Compound	Symmetry	Case	Theory	Remark	Result	experiment
L11 CoPt	-	-	PET-OMat-S (machine-learned potential)	-	mean atomic volume 13.6 Å3/atom	CoPt (P4/mmm): volume 13.34 Å³/atom (diffraction)
CdCl2-type NiI₂	-	two-dimensional structure, number of layers: 3	LDA (VWN)	not the ground state	computed band-gap energy 0.00 eV	NiI2 (R-3m): band gap 1.76 eV (film, 2 layers, 2 K, scanning tunnelling spectroscopy)
Ga2TeSe	P63mc	sheet, 3 layers	revTPSS	-	CBM effective mass 0.15 mₑ	-
Ge₅S₂Te₃	Cm	(010) surface, 8.0 Å thick	PET-MAD-S 1.6 (machine-learned potential)	-	surface energy 0.26 J m⁻²	-
ilmenite CdTiO₃	R3̄	(101̄1) surface, 8.7 Å thick	r2SCAN	-	EA 3.29 eV	-
orthorhombic Mo₂C	-	(010) surface, 9.1 Å thick	PBE	-	average distance from each atom to its closest neighbor 2.079 Å; height difference between the highest and lowest nuclei in the film 7.655 Å; smallest interatomic separation 2.030 Å	-
1T-HfS₂	P3̄m1	-	HSE06@PBE	-	computed minimum direct energy gap 2.814 eV	-
TaFeSb	I4̄m2	neutral vacant Sb site (Va_Sb), -0.5% biaxial epitaxial strain on (001) (ordered-phase indexing), 24-atom simulation cell	PBEsol	-	average outward relaxation of the first-neighbor shell around the defect -0.003 Å; largest displacement of a host atom 0.030 Å	-
α-ThSi2-type LaSi₂	I4₁/amd	-	r²SCAN+SOC	-	density of states within about 0.2 eV of the Fermi energy 0.476 states/eV per atom	-
Zn5S3SeTe	Imm2	(100) surface, 5.9 Å film	HSE06	-	computed minimum direct energy gap 2.474 eV	-
4H-ZnS	-	S-site Se (Se_S) (site 2 of 2), 1 out of 16	PET-OMat-S (machine-learned potential)	-	substitution energy 0.30 eV	-
Tl₂CO	P3m1	(112̄0) surface, 7.7 Å thick	PBE	-	average distance from each atom to its closest neighbor 2.247 Å; height difference between the highest and lowest nuclei in the film 6.515 Å; smallest interatomic separation 2.222 Å	-
MgGeN₂	R3m	(112̄0) surface, 6.4 Å thick	PBEsol	-	average distance from each atom to its closest neighbor 1.848 Å; height difference between the highest and lowest nuclei in the film 5.252 Å; smallest interatomic separation 1.730 Å	-
B20 AuBe	-	-	PBEsol	-	mean atomic volume 12.8 Å3/atom	volume 12.71 Å³/atom (diffraction)
MgZnO2	Ima2	neutral O vacancy (next to 2 Mg and 2 Zn), 32-atom cell	PBEsol	-	average outward relaxation of the first-neighbor shell around the defect -0.091 Å; largest displacement of a host atom 0.271 Å	-
MgCdTe₂	P3m1	Mg-site Sb (Sb_Mg), 1 out of 9	MACE-MPA-0+D3(BJ) (machine-learned potential)	-	substitution energy 2.90 eV	-
PtPd₂NiSi₂Ge₂	Pm	-	LAK	doubtful: it includes the strain energy of another functional's geometry	E_f -0.30 eV/atom	-
wurtzite CdTe	-	(112̄0) surface, 6.9 Å thick	SCAN	-	computed band-gap energy 2.13 eV	CdTe (wurtzite, P63mc): band gap 1.53 eV (nanostructure, micro-photoluminescence)
PdTa₂S₃Se₃	Cm	neutral vacant S site (Va_S) (site 3 of 3), 27 atoms per supercell	r²SCAN+D3(BJ)	-	average outward relaxation of the first-neighbor shell around the defect -0.014 Å; largest displacement of a host atom 0.305 Å	-
Hf₂SnGeSi₂N₈	Pm	-	MACE-MPA-0 (machine-learned potential)	-	highest phonon frequency at q = 0 for the cell used in the calculation 819.5 1/cm	-
1T-SnSe₂	-	two-dimensional structure, number of layers: 3	HSE06@PBE	-	computed minimum direct energy gap 1.505 eV	bulk SnSe2 (P-3m1): smallest direct gap 1.62 eV (optical measurement)
HfZrSi₂O₈	I4̄m2	neutral Hf-on-Si antisite defect (Hf_Si) (site 2 of 2), 36-atom host supercell, chemical potentials taken from the elemental phases	PBEsol	doubtful	ΔEf 1.33 eV	-
CSi₇	Amm2	neutral vacant Si site (Va_Si) (site 3 of 5), 32-atom cell, Si-rich growth conditions	PBE	doubtful: it includes the strain energy of another functional's geometry	ΔEf 1.93 eV	-
CoAgCu₂	P6̄m2	(112̄0) surface, 7.8 Å thick	PBEsol	-	work function 4.42 eV	-